Q: What does DFT-r2SCAN give for SnPb4Se4Te [R3m]?
A: The calculated energy gap is 0.5 eV.
Measurements on SnPb4Se4Te (alloy, Fm-3m) find a band gap of 0.14 eV (300 K, handbook value).

Q: What does DFT-HSE06 give for TiV2Ga3 [#65] (-2.4% uniaxial strain along [010])?
A: The calculated energy gap is 0.0 eV.

Task: estimate the DFT-PBEsol result for CsCuCdSe2 [#67].
Answer: calculated energy gap 1.7 eV

Q: What does DFT-HSE06 give for TaRuRhGa [F-43m] (on the lattice of ZrRuRhGa)?
A: The calculated energy gap is 0.0 eV.

Task: estimate the DFT-r2SCAN result for CaSiPAs [#24].
Answer: calculated energy gap 1.5 eV

Q: What does DFT-PBEsol give for Mn2NiGe [P4/mmm]?
A: The calculated energy gap is 0.0 eV.

Task: estimate the DD-r2SCANH+SOC result for Au2BrI [#113] (+1% uniaxial strain along [110], other dimensions held).
Answer: calculated energy gap 2.8 eV

Task: estimate the vdW-DF-cx result for Pb2HgSn3Se6 [#12] (-2% uniaxial strain along [010]).
Answer: calculated energy gap 0.2 eV

Task: estimate the DFT-HSE06 result for Y4SbS3 [#65].
Answer: calculated energy gap 0.0 eV

Q: What does DFT (LDA) give for LiZr3 [#194]?
A: The calculated energy gap is 0.0 eV.

Task: estimate the HISS result for YMn2Ga2C [#123] (-2% uniaxial strain along [100]).
Answer: calculated energy gap 0.0 eV

Task: estimate the HSEsol result for Y5Ge [C2/m].
Answer: calculated energy gap 0.0 eV

Q: What does DFT-HSE06 give for cobalt monoboride [#63] (+3.38% shear strain between [010] and [100])?
A: The calculated energy gap is 0.0 eV.
In the lab, unstrained CoB (Pnma) shows a band gap of 0 eV (a metal, no gap).

Task: estimate the HSEsol+SOC result for Nb2Ru3 [#139].
Answer: calculated energy gap 0.0 eV
When Nb2Ru3 (phase not stated) is measured, the band gap is 0 eV (a metal, no gap).

Task: estimate the r2SCANh result for CdSnS3 [#148].
Answer: calculated energy gap 1.6 eV

Task: estimate the GW (G0W0@HSE06) result for ScGaN2 [#164] (on the lattice of ScAlN2).
Answer: calculated energy gap 1.6 eV